DFT results

Task: estimate the PBEsol result for a 2D sheet of SnSSe (remark: doubtful).
Answer: E_vac − E_CBM 5.4 eV

Q: What does HSE06 give for ferroelectric CsH2PO4?
A: The theoretical smallest direct gap is 7.253 eV.

Task: estimate the PBE result for Sr3Ru2O7 in I4/mmm (-2.25% biaxial strain in the (100) plane, other dimensions held).
Answer: nearest-neighbor distance averaged over all atoms 2.096 Å, minimum first-shell coordination distance d_min of O 1.941 Å and distance from oxygen to the furthest atom in its first coordination sphere 1.986 Å

Q: What does LDA give for ordered Ta0.5Nb0.5P in Pmm2 (-1% uniaxial strain along [100])?
A: The DOS within ~0.2 eV of EF is 0.179 states/eV per atom, the ΔE vs. the undeformed cell is 1.141 meV atom⁻¹ and the stress along the uniaxial loading direction (positive for tension) is -2.341 GPa.

Task: estimate the LDA result for MnZnSe2 in Cm.
Answer: formation energy -0.5 eV/atom

Task: estimate the optB88-vdW result for ordered InP0.5As0.5 in P-4m2 (at 2 GPa) (remark: without LO-TO splitting).
Answer: highest-frequency Γ mode without LO–TO splitting 294 cm⁻¹

Q: What does PBE+D3(BJ) give for NbSSe in P6_3mc (on the lattice of MoSSe)?
A: The DOS within ~0.2 eV of EF is 0.896 states/eV per atom, the VRH shear modulus G is 22.58 GPa, the Hill Young's modulus EH is 61.11 GPa, the elastic stiffness constant C11 is 192.9 GPa, the elastic stiffness constant C12 is 72.77 GPa and the elastic stiffness constant C13 is 16.80 GPa.

Q: What does PET-MAD-S 1.6 (machine-learned potential) give for InGa2AlSb4 in R3m?
A: The formation energy is -0.2 eV/atom.

Task: estimate the mBJ result for MgScGaO4 in R3m.
Answer: theoretical electronic band gap 5.3 eV

Experiment gives Si3N4 (amorphous) an electron mass of 0.5 m_e (film, approximate value).
Task: estimate the PBE result for alpha-Si3N4 (+1% biaxial strain in the (0001) plane).
Answer: electron effective mass 0.73 m₀

As measured, unstrained GaBO3 (R-3c) has a volume of 8.53 Å³/atom (100 K, diffraction).
Q: What does PBEsol give for calcite-type GaBO3 in R-3c (-1.2% biaxial strain in the (0001) plane)?
A: The cell volume per atom is 8 Å³ per atom.

Task: estimate the PBE result for Fe5Ni in C2/m (remark: doubtful: it includes the strain energy of another functional's geometry).
Answer: formation energy 0.0 eV/atom